cubic ordered In₀.₂₅Al₀.₇₅Sb (space group P4̄3m) was studied in DFT (PBEsol), where its volume equals 30.4 Å³/atom.

Within DFT (PBEsol), rhombohedral MoW₂B₆ (space group R3̄m) is found to have a volume of 8.7 Å³/atom.

Within TM, MoAsP (space group Pmn21) is found to have a volume of 17.2 Å³/atom.

cubic PtGa (space group Pm3̄m) was studied in DFT (PBEsol), where its volume equals 14.7 Å³/atom.

Within MACE-MPA-0 (machine-learned potential), VMoTaO6 (space group P42nm) (remark: not the ground state) is found to have a volume of 11.7 Å³/atom.

Within r2SCANh+SOC, YTiNO2 (space group I212121) is found to have a volume of 11.4 Å³/atom.

cubic Cs₂KRhH₆ (space group Fm3̄m) was studied in vdW-DF2, where its volume equals 18.3 Å³/atom.

Within r2SCAN+SOC, hexagonal AuAg₄In₃ (space group P6̄m2) is found to have a volume of 20.2 Å³/atom.

Within DFT (r2SCAN), Cs6B2SO5 (space group Pm) is found to have a volume of 33.3 Å³/atom.

Within DFT (PBEsol), trigonal ordered ZnS₀.₅Se₀.₅ (space group P3m1) is found to have a volume of 20.7 Å³/atom.

tetragonal ordered Sc₀.₅In₀.₅N (space group I4₁/amd) (under biaxial strain of +0.75% in the (001) plane) was studied in PET-MAD-S 1.6+D3(BJ) (machine-learned potential), where its volume equals 11.9 Å³/atom.

Within DFT (r2SCAN), tetragonal Ca₂LaNbO₆ (space group I4/m) is found to have a volume of 14.5 Å³/atom.

Within r2SCAN+rVV10, HgCPN (space group P21/m) is found to have a volume of 20.0 Å³/atom.

Within r2SCAN+D3(BJ), rhombohedral AlSCl (space group R3m) is found to have a volume of 22.9 Å³/atom.

rhombohedral V₃Mo₂ (space group R3̄m) (-0.75% [0001] uniaxial strain) was studied in hybrid DFT (HSE06), where its volume equals 13.9 Å³/atom.

Within DFT (PBEsol), zincblende mercury sulfide is found to have a volume of 25.5 Å³/atom. In experiments on it, the volume is 25.05 Å³/atom (diffraction).

tetragonal MoV₂N (space group P4/nmm) was studied in DFT (r2SCAN), where its volume equals 11.6 Å³/atom.

Within SevenNet-0 (machine-learned potential), tetragonal SrRhGe₂Si (space group I4mm) is found to have a volume of 19.8 Å³/atom.

Within DFT-LDA, Al3TaO7 (space group C2221) is found to have a volume of 9.7 Å³/atom.

Within DFT (r2SCAN), rhombohedral PbSnSSe (space group R3m) (under 1.5 GPa) is found to have a volume of 26.3 Å³/atom.

tetragonal Cd₂SnS₄ (space group I4̄2m) was studied in DFT (r2SCAN), where its volume equals 26.8 Å³/atom.

Within DFT (PBEsol), monoclinic Rb₂NaGaI₄ (space group P2/m) (under 4 GPa) is found to have a volume of 33.7 Å³/atom.

Within DFT (r2SCAN), defect chalcopyrite cadmium gallium telluride is found to have a volume of 32.8 Å³/atom. Experimentally, it has a volume of 31.32 Å³/atom (diffraction).

orthorhombic Na₂PtS₂ (space group Immm) was studied in hybrid DFT (HSE06), where its volume equals 20.1 Å³/atom.